DFT results

- cubic Sc2O3: BLYP a-axis lattice constant 9.974 angstrom [experimental value: a = 9.81 Å (body-centred cubic)]
- BiPS4 in Ibca: DFT (r2SCAN) a-axis lattice constant 11.214 angstrom, length of lattice vector b 10.675 angstrom, cell parameter along the c axis 19.827 angstrom [experimental value: a = 10.601, b = 11.112, c = 19.661 Å (diffraction, on the paper's own axes)]
- aragonite CaCO3 in Pnma: r2SCAN+rVV10 a-axis lattice constant 5.644 angstrom, length of lattice vector b 4.940 angstrom, cell parameter along the c axis 7.907 angstrom [experimental value: a = 4.96, b = 7.964, c = 5.742 Å (aragonite, single crystal, 300 K, Pmcn setting, single-crystal XRD, on the paper's own axes)]
- trigonal Cs2HfF6 in P-3m1: AM05 a-axis lattice constant 6.437 angstrom, cell parameter along the c axis 5.165 angstrom [experimental value: a = 6.39, c = 5 Å (diffraction)]